Computed values

We ran LDA on alpha-NaFeO2-type potassium bismuth sulfide (lattice fixed to that of TlBiS2) and found that its conduction-band effective mass is 0.22 m_0.
We ran PW91 on MgZnSe2 (R-3m) and found that its conduction-band effective mass is 0.21 m_0.
We ran rev-vdW-DF2 on Ga2AlBN4 (P-42m) and found that its conduction-band effective mass is 0.29 m_0.
We ran LDA (VWN) on O3-NaCoO2 (R-3m) (+1% biaxial strain in the (0001) plane) and found that its conduction-band effective mass is 1.09 m_0.
When 3C-SiC (F-43m) (-1% uniaxial strain along [110]) is calculated with GFN1-xTB (tight binding), the conduction-band effective mass is 0.43 m_0. When unstrained SiC (zincblende, F-43m) is measured, the electron mass is 0.31 m_e.
We ran PBEsol on antifluorite rubidium sulfide (Fm-3m, no. 225) ((001) plane strained biaxially by -1.6%) and found that its conduction-band effective mass is 0.33 m_0.
We ran PBEsol on ZrSiC2 (R3m, no. 160) and found that its conduction-band effective mass is 0.49 m_0.
We ran rSCAN on zinc-blende cadmium selenide (F-43m, no. 216) (uniaxial [001] strain of -2.4%, laterally clamped) and found that its conduction-band effective mass is 0.09 m_0. As measured, CdSe (F-43m) has an electron mass of 0.119 m_e (film, doped, 10.5 nm, 4.2 K, cyclotron resonance).
We ran rev-vdW-DF2 on lanthanum scandate (LaScO3) (P-6m2, no. 187) and found that its conduction-band effective mass is 0.55 m_0.
We ran PW91 on sulvanite-type copper vanadium selenide and found that its conduction-band effective mass is 1.56 m_0.
We ran WC on zinc-blende ZnTe and found that its conduction-band effective mass is 0.08 m_0. When it is measured, the electron mass is 0.124 m_e.
We ran PBEsol on wurtzite zinc oxide ((0001) plane strained biaxially by +1.2%) and found that its conduction-band effective mass is 0.14 m_0. Measurements on unstrained ZnO (wurtzite, P63mc) find an electron mass of 0.24 m_e.
We ran TASK on wurtzite cadmium sulfide (at 6 GPa) and found that its conduction-band effective mass is 0.22 m_0. Experimentally, CdS (P63mc) at ambient pressure has an electron mass of 0.2 m_e (300 K).
We ran PBE on calcium sulfide (CaS) (Fm-3m, no. 225) (lattice fixed to that of SrS) and found that its conduction-band effective mass is 0.48 m_0.
We ran PBE+D3 on zinc-blende boron phosphide (F-43m, no. 216) and found that its conduction-band effective mass is 0.31 m_0. When it is measured, the electron mass is 0.67 m_e (zincblende, 300 K).
We ran PBEsol on antifluorite potassium selenide (lattice fixed to that of K2S) and found that its conduction-band effective mass is 0.31 m_0.
When zinc-blende ZnS (F-43m, no. 216) ((001) plane strained biaxially by -0.8%) is calculated with rev-vdW-DF2, the conduction-band effective mass is 0.17 m_0. When unstrained ZnS (zincblende, F-43m) is measured, the electron mass is 0.3 m_e (298 K).
When La2O2Te (I4/mmm) is calculated with PBEsol (remark: doubtful), the conduction-band effective mass is 0.51 m_0.
When ordered Sc0.5In0.5N (R3m, no. 160) is calculated with PBEsol, the conduction-band effective mass is 0.20 m_0.
We ran LDA on B2AsSb (R3m, no. 160) (at 8 GPa) and found that its conduction-band effective mass is 0.30 m_0.
We ran LDA on ordered Sc0.5Al0.5N (P4/mmm, no. 123) (uniaxial [110] strain of +3.6%, laterally clamped) and found that its conduction-band effective mass is 0.21 m_0.
We ran r2SCAN on cesium silver antimony chloride double perovskite (Fm-3m, no. 225) ((111) plane strained biaxially by +1.2%) and found that its conduction-band effective mass is 0.36 m_0.
When KZnAs (P-6m2, no. 187) is calculated with AM05, the conduction-band effective mass is 0.05 m_0.
When LiF (Fm-3m) (+0.5% uniaxial strain along [001]) is calculated with WC, the conduction-band effective mass is 0.89 m_0.
When NaCl-type potassium bromide is calculated with r²SCAN+D3(BJ), the conduction-band effective mass is 0.39 m_0. Experiment gives it an electron mass of 0.7 m_e (polaron, cyclotron resonance).
We ran PBEsol on AlBP2 (P3m1, no. 156) ((11-20) plane strained biaxially by +0.5%) (remark: doubtful: the gap is so narrow that the bands may be inverted) and found that its conduction-band effective mass is 0.28 m_0.
We ran r2SCAN on InBN2 (P-4m2) and found that its conduction-band effective mass is 0.18 m_0.
We ran revPBE on cubic boron arsenide (at 7.5 GPa) and found that its conduction-band effective mass is 0.29 m_0.
We ran r2SCAN on wurtzite aluminum nitride (P63mc, no. 186) ((0001) plane strained biaxially by +3%) and found that its conduction-band effective mass is 0.30 m_0.
When ordered In0.5Al0.5N (R-3m, no. 166) is calculated with PW91, the conduction-band effective mass is 0.17 m_0.
When zinc-blende InP (F-43m) (at 6 GPa) is calculated with LDA, the conduction-band effective mass is 0.07 m_0. Experimentally, InP (F-43m) at ambient pressure has an electron mass of 0.077 m_e (at Γ).
We ran PBEsol on ordered Mg0.5Hg0.5S (P-4m2, no. 115) ((001) plane strained biaxially by -2%) and found that its conduction-band effective mass is 0.14 m_0.